First-principles data

LDA run on Sn3Ge4SeTe6 in Cm (remark: doubtful: it includes the strain energy of another functional's geometry) finished: heat of formation = -0.15 eV/atom
revPBE+D3 run on cubic copper(I) oxide (Cu2O) in Pn-3m, no. 224 finished: minimum optical phonon frequency ω_min at the Γ point (imaginary modes negative) = -38.37 1/cm
PET-OMat-S (machine-learned potential) run on Ti2ZrNbGe2Si6 in C222, -0.8% biaxial strain in the (010) plane finished: E_strained − E_unstrained = 1.684 meV per atom, average in-plane normal stress (+ tensile, − compressive) = -2.244 GPa
PBE run on trigonal MgO6Zn5 in P3m1, no. 156, +2% biaxial strain in the (0001) plane finished: cell parameter a = 3.357 Å, cell parameter along the c axis = 15.51 Å, D_calc = 4.906 g/cm^3, mean nearest-neighbor separation = 2.017 Å, minimum distance from O to its nearest neighbors = 2.006 Å, distance from O to its farthest first-shell neighbor = 2.027 Å
PBE run on rhombohedral CHf4N4Zr in R3m, no. 160, +1.2% uniaxial strain along [1-100] finished: volume per atom = 12.0 Å^3/atom
PET-OMat-S (machine-learned potential) run on ferrous bromide (FeBr2), freestanding sheet finished: heat of formation = -0.57 eV/atom
r2SCAN+D3(BJ)-ATM run on rhombohedral GaInSe2 in R3m, no. 160 (remark: without LO-TO splitting) finished: ω_max(Γ) = 269 1/cm
PBE run on tetragonal BiCa6Cl6P in P4/mmm, no. 123 finished: electron band mass = 0.47 m₀
PBEsol run on cubic Cu2LuTl in Fm-3m, no. 225 finished: minimum optical phonon frequency ω_min at the Γ point (imaginary modes negative) = 110.1 1/cm
HSE06@PBE run on gallium(II) telluride (GaTe), freestanding sheet finished: calculated bandgap = 2.19 eV
PBE run on rhombohedral MoSe6TaV2 in R3, no. 146, +0.75% biaxial strain in the (0001) plane (remark: doubtful) finished: cell parameter a = 6.385 Å, cell parameter along the c axis = 17.46 Å, D_calc = 6.891 g/cm^3, mean nearest-neighbor separation = 2.553 Å, minimum distance from V to its nearest neighbors = 2.538 Å, distance from V to its farthest first-shell neighbor = 2.877 Å
PBEsol run on trigonal GeSi in P3m1, no. 156, +0.75% biaxial strain in the (0001) plane finished: volume per atom = 21.7 Å^3/atom
PBE+U run on Eu12Pd6Ge in Im-3 finished: heat of formation = -0.47 eV/atom
HSE06@PBE run on monoclinic BNaO3Zn in C2/c, no. 15 finished: calculated bandgap = 4.93 eV
PET-OMAD-S (machine-learned potential) run on TaNb5CN5 in P3m1 finished: modulus of rigidity (Hill average) = 132.1 GPa, E_Hill = 343.5 GPa, elastic stiffness coefficient c11 = 432.7 GPa, elastic stiffness coefficient c12 = 176.3 GPa, elastic stiffness coefficient c13 = 233.1 GPa, elastic stiffness coefficient c33 = 428.3 GPa
GW (G0W0 from PBE) run on β-GaHO2 in Pmn21, no. 31 finished: calculated bandgap = 5.45 eV; vs measured: GaHO2 (Pnma): band gap 4.9 eV (nanostructure, UV-vis absorption)
PBEsol run on monoclinic Cr2S4Ti in C2/m, no. 12, -2% uniaxial strain along [001] finished: electronic density of states near the Fermi level (within about 0.2 eV) = 0.518 states/eV per atom, spin polarisation near the Fermi level = 26.51 %, maximum atom-resolved spin moment = 2.376 μ_B, E_strained − E_unstrained = 2.450 meV per atom, uniaxial tensile stress (negative in compression) = -2.471 GPa
PBEsol run on orthorhombic GeO6Pb2Zr in Amm2, no. 38 finished: hole conductivity effective mass (directional harmonic mean) = 0.524 m₀
PBE run on tin monoselenide (SnSe), freestanding sheet, +0.75% biaxial strain in its plane finished: mean nearest-neighbor separation = 2.714 Å, out-of-plane distance between the outermost atoms = 2.720 Å, minimum distance from Se to its nearest neighbors = 2.714 Å, distance from Se to its farthest first-shell neighbor = 3.074 Å
PBEsol+U run on monoclinic Nb2O10TaV in Pm, no. 6, -2% uniaxial strain along [010] (remark: doubtful: the differences between the cells may be largely numerical noise or rounding) finished: electron band mass = 1.40 m₀
LDA run on Se4SnTi, freestanding sheet, -0.75% biaxial strain in its plane (remark: without LO-TO splitting) finished: ω_max(Γ) = 278 1/cm
PET-MAD-S 1.6 (machine-learned potential) run on trigonal B3Ga2N6Y in P3m1, no. 156 finished: heat of formation = -0.50 eV/atom
PBEsol+D3(BJ) run on As3Sb in Pm, +0.8% uniaxial strain along [001] finished: volume per atom = 22.7 Å^3/atom
PBE run on orthorhombic AgAuCl3Cs2I3 in Amm2, no. 38, Amm2 order with 33% unlike pairs finished: volume per atom = 38.6 Å^3/atom